{"compound": "AsGaIn2P2", "space_group": "Imm2, No. 44", "system": "point defect As_i^0, 30-atom cell", "method": "PBE", "remark": "doubtful", "total magnetic moment per cell [μB]": 0.999}
{"compound": "ClHfSb", "space_group": "P3m1, No. 156", "system": "two-dimensional crystal, 2 layers", "method": "PBE+D3(BJ)", "remark": "doubtful", "WF [eV]": 3.90}
{"compound": "CaP2Zn2(11-20) slab", "space_group": "P-3m1, No. 164", "system": "8.0 Å film", "method": "r2SCAN", "surface energy [J/m²]": 0.86}
{"compound": "hcp Ni(10-10) slab", "space_group": "P6_3/mmc, No. 194", "system": "8.6 Å film", "method": "r2SCAN", "net spin moment [Bohr magnetons per atom]": 0.75}
{"compound": "Sb2SeTe2", "space_group": "R3m, No. 160", "method": "HSE06", "computed minimum direct band gap [eV]": 0.632, "experimental value": "Sb2SeTe2 (alloy, R-3m): band gap 0.24 eV (300 K, infrared transmission)"}
{"compound": "ordered Sn0.5Ge0.5Te", "space_group": "P4/mmm, No. 123", "method": "PBE", "average volume per atom [Å³/atom]": 29.9}
{"compound": "Si6Ti2W", "space_group": "C222, No. 21", "system": "point defect Ti_W^0, 36-atom cell", "method": "PBEsol", "average outward breathing displacement of the defect's nearest neighbours [Å]": -0.013, "maximum atomic displacement in the host lattice [Å]": 0.029}
{"compound": "ordered PtPdGe0.5Sn0.5", "space_group": "Pmmm, No. 47", "method": "LAK", "density of states N(E) averaged over approximately EF ± 0.4 eV [states/eV per atom]": 0.291}
{"compound": "Al2O3", "space_group": "Pnnm, No. 58", "method": "MACE-MPA-0 (machine-learned potential)", "formation enthalpy [eV per atom]": -3.10, "experimental value": "Al2O3 (phase not stated): formation enthalpy -1676 kJ/mol (298.15 K)"}
{"compound": "Al4CuPt", "space_group": "R-3m, No. 166", "system": "point defect Cd_Al (4-fold site), 1 in 16", "method": "LDA", "density of states N(E) averaged over approximately EF ± 0.4 eV [states/eV per atom]": 0.345}
{"compound": "Ba3PbS2O10", "space_group": "Cm", "method": "PBEsol", "effective mass of electrons [mₑ]": 1.39}
{"compound": "As2CuY(100) slab", "space_group": "P4/nmm, No. 129", "system": "7.7 Å film", "method": "r2SCAN", "surface energy [J/m²]": 1.13}